Computed values

1. CuBiOCl₂ (Cmcm, no. 63): r²SCAN+D3(BJ) theoretical band gap 0.36 eV
2. tetragonal zirconium oxide: PBE G_Hill 50.73 GPa, VRH-averaged elastic modulus E 138.1 GPa, elastic tensor component C11 337.6 GPa, elastic tensor component C12 210.2 GPa, elastic tensor component C13 52.90 GPa; vs measured: Young's modulus = 200 GPa (tetragonal (Y-TZP), ceramic, yttria-stabilised); ZrO2 (monoclinic, P21/c): shear modulus = 97 GPa (polycrystal, extrapolated to zero porosity)
3. GaAlN₂ (P3m1, no. 156): PBE harmonic mean of the directional hole effective masses 0.665 m_0
4. CuPt-ordered InGaSb2 (R3m), -2% uniaxial strain along [11-20]: r²SCAN theoretical band gap 0.00 eV; vs measured: unstrained Ga0.5In0.5Sb (alloy, F-43m): band gap = 0.43 eV
5. Ga3P2As (P3m1): GLLB-SC harmonic mean of the directional hole effective masses 0.203 m_0
6. chalcopyrite copper aluminum sulfide: PBE (remark: without LO-TO splitting) maximum zone-center phonon frequency (no LO-TO splitting) 422 cm^-1; vs measured: highest zone-centre phonon = 446 cm⁻¹ (single crystal, 300 K, Raman scattering)
7. KInS2 (R-3m), -0.75% biaxial strain in the (0001) plane: PBE me* 0.22 m_0
8. MnSnSe₃ (R3, no. 146), +2% uniaxial strain along [0001]: HSE06 largest single-site spin moment (m_max) 4.412 μ_B